Computed values

1. CaMg2Sb2 (space group P-3m1), P = 1 GPa: PET-OMAD-S (machine-learned potential) isotropic average of the lattice thermal conductivity tensor at room temperature 5.230 W/(m·K), 300 K lattice thermal conductivity (LTC) transverse to the c axis 5.144 W/(m·K), c-axis lattice thermal conductivity at room temperature 5.401 W/(m·K), average κL at room temperature (isotopically pure) 5.289 W/(m·K) [experiment: CaMg2Sb2 (P-3m1) at ambient pressure: thermal conductivity 4.55 W/(m K) (polycrystal, 295 K, laser flash)]
2. GaBP2 (space group P3m1): r2SCAN theoretical energy gap 0.6 eV
3. TiVSi2 (space group P4/mmm): PBEsol min. optical phonon freq. at Γ (imag. as negative) 101.8 1/cm
4. AlH3 (space group R-3c), (10-10) plane strained biaxially by +1%: PBEsol speed of sound (longitudinal, polycrystalline) 8.047 km/s, shear sound speed (polycrystalline) 5.551 km/s, Debye temperature (elastic) 898.4 K
5. ordered ScAs0.75P0.25 (space group Pm-3m): PBEsol mass density 4.664 g/cm³, mean nearest-neighbour distance 2.686 Å, a 5.373 Å, average bond length from As to its 6 closest atoms 2.686 Å, average bond length from P to its 6 closest atoms 2.686 Å
6. antifluorite Mg2Sn, (001) plane strained biaxially by +1.5%: optB88-vdW (remark: without LO-TO splitting) maximum zone-center phonon frequency (no LO-TO splitting) 248 1/cm [experiment: unstrained Mg2Sn (antifluorite, Fm-3m): highest zone-centre phonon 221 cm⁻¹ (ceramic, 300 K, Raman spectroscopy)]
7. MgGeN2 (space group P3m1), (0001) plane strained biaxially by -0.8%: PBEsol a 3.183 Å, lattice parameter c 5.390 Å, mass density 4.386 g/cm³, mean nearest-neighbour distance 1.869 Å, shortest Mg–neighbor distance in the first coordination shell 1.979 Å, largest Mg–ligand distance in the first coordination shell 2.146 Å [experiment: unstrained MgGeN2 (Pna21): density 4.41 g/cm³ (X-ray density, X-ray powder diffraction)]
8. zinc-blende InP, uniaxial strain ∥ [110]: -1.2%: GFN1-xTB (tight binding) V/N 27 A^3/atom [experiment: unstrained InP (F-43m): volume 25.41 Å³/atom (diffraction)]
9. RbO3Br (space group R3m), (0001) plane strained biaxially by -1%: HSE06@PBE theoretical smallest direct gap 5.197 eV
10. alpha-Zr, P = 4.5 GPa: PET-OMAD-S (machine-learned potential) Voigt–Reuss–Hill shear modulus 27.07 GPa, aggregate Young's modulus Y (VRH) 74.62 GPa, elastic constant C11 131.6 GPa, elastic constant C12 84.13 GPa, elastic constant C13 80.04 GPa, elastic constant C33 176.0 GPa [experiment: Zr (P63/mmc) at ambient pressure: shear modulus 37.5 GPa (298 K, ultrasonic sound velocities), C12 72.8 GPa (single crystal, ultrasonic), C13 65.3 GPa (single crystal, ultrasonic); Zr (hcp, P63/mmc) at ambient pressure: Young's modulus 96 GPa; Zr (hexagonal, P63/mmc) at ambient pressure: C11 144 GPa (single crystal, 298 K), C33 165 GPa (single crystal, 298 K)]
11. TiMo (space group Pm-3m): MACE-MPA-0 (machine-learned potential) Voigt–Reuss–Hill shear modulus 11.38 GPa, aggregate Young's modulus Y (VRH) 33.15 GPa, elastic constant C11 169.4 GPa, elastic constant C12 105.9 GPa, elastic constant C44 4.75 GPa, isotropic Poisson ratio (VRH) 0.457
12. VSi3 (space group I4/mmm): LDA V/N 13 A^3/atom
13. B2 ScRu, (001) plane strained biaxially by +0.5%: r2SCAN in-plane ρλ product 6.598 10⁻¹⁶ Ω m², out-of-plane (c-axis) ρλ product 6.486 10⁻¹⁶ Ω m², strain energy 0.650 meV/atom, average in-plane normal stress (+ tensile, − compressive) 1.342 GPa
14. cubic BAs, (110) plane strained biaxially by +1.2%: GFN1-xTB (tight binding) strain energy 4.390 meV/atom, average in-plane normal stress (+ tensile, − compressive) 4.390 GPa
15. beta-CsCl: HSE06@PBE theoretical energy gap 6.3 eV [experiment: CsCl (CsCl type, Pm-3m): band gap 8.3 eV (mostly low-temperature values)]
16. Cu (space group Fm-3m), at 4.5 GPa: PBEsol dimensionless electron–phonon coupling λel-ph 0.112, electronic mean free path at room temperature 42.61 nm [experiment: Cu (Fm-3m) at ambient pressure: electron–phonon coupling constant 0.13 (tunnelling)]
17. WSiC2 (space group P3m1): r2SCAN elastic constant C13 124.8 GPa, elastic constant C33 497.9 GPa, elastic constant C44 82.47 GPa, polarization-averaged intraband plasma energy 3.853 eV, Drude ħω_p (ab-plane component) 3.836 eV, bare c-axis plasma frequency ωp,c 3.885 eV
18. HfNiGe (space group F-43m), -1.2% biaxial strain in the (001) plane: PBEsol (remark: without LO-TO splitting) maximum zone-center phonon frequency (no LO-TO splitting) 257 1/cm
19. L12 InPt3: PBEsol theoretical energy gap 0.0 eV [experiment: band gap 0 eV (Cu3Au type, a metal, no gap)]
20. zinc-blende ZnS, (001) plane strained biaxially by -1.2%: PBEsol shear sound speed (polycrystalline) 2.838 km/s, Debye temperature (elastic) 354.8 K [experiment: unstrained ZnS (sphalerite, F-43m): transverse speed of sound 2.56 km/s (mean value for mineral); unstrained ZnS (zinc blende, F-43m): Debye temperature 350 K (from elastic constants)]
21. L12 ScAl3: PBEsol bulk modulus 92 GPa [experiment: bulk modulus 91.5 GPa (L12 ordered cubic, 298 K)]
22. ordered Ge0.25Si0.75 (space group P3m1), (0001) plane strained biaxially by +0.8%: PBEsol (remark: doubtful: the gap is so narrow that the bands may be inverted) hole eff. mass (directional harmonic avg.) 0.193 mₑ
23. zinc-blende CdSe: PBEsol mass density 5.626 g/cm³, mean nearest-neighbour distance 2.637 Å, a 6.091 Å, average Se-site bond length (4 nearest neighbors) 2.637 Å [experiment: density 5.74 g/cm³ (zincblende, 300 K), a = 6.05 Å (cubic, 300 K)]
24. antifluorite K2Te: r²SCANh theoretical energy gap 3.2 eV
25. KYS2 (space group R-3m): PBEsol elastic constant C33 77.13 GPa, elastic constant C44 28.72 GPa, isotropic Poisson ratio (VRH) 0.236, speed of sound (longitudinal, polycrystalline) 5.229 km/s, shear sound speed (polycrystalline) 3.072 km/s, Debye temperature (elastic) 346.5 K
26. KICl2 (space group R-3m): PET-OMat-S (machine-learned potential) formation energy from the elements -1.2 eV atom⁻¹
27. Li4HCl3 (space group Pm-3m): PBE hole eff. mass (directional harmonic avg.) 1.623 mₑ, Voigt–Reuss–Hill shear modulus 22.02 GPa, aggregate Young's modulus Y (VRH) 53.56 GPa, max. Γ phonon freq. (computed cell) 519.4 1/cm, isotropic Poisson ratio (VRH) 0.216, speed of sound (longitudinal, polycrystalline) 5.822 km/s
28. AgCo2Ge (space group Fm-3m), with the lattice vectors of LiCo2Ge: r2SCAN mean nearest-neighbour distance 2.400 Å, average Ag-site bond length (8 nearest neighbors) 2.400 Å
29. antifluorite K2PtCl6: HSE06@PBE theoretical smallest direct gap 3.109 eV
30. LiIrGa2 (space group Fm-3m), P = 12 GPa: optB88-vdW density of states within about 0.2 eV of the Fermi energy 0.353 states/eV per atom, average Fermi velocity 8.664 10⁵ m/s
31. IrPtNiAl3 (space group P4mm): PBE density of states within about 0.2 eV of the Fermi energy 0.313 states/eV per atom
32. BN (space group F-43m), at 6 GPa: PBE+D3 theoretical smallest direct gap 8.906 eV [experiment: BN (hexagonal (layered), P63/mmc): smallest direct gap 6.42 eV (film, 300 K, photocurrent excitation spectroscopy)]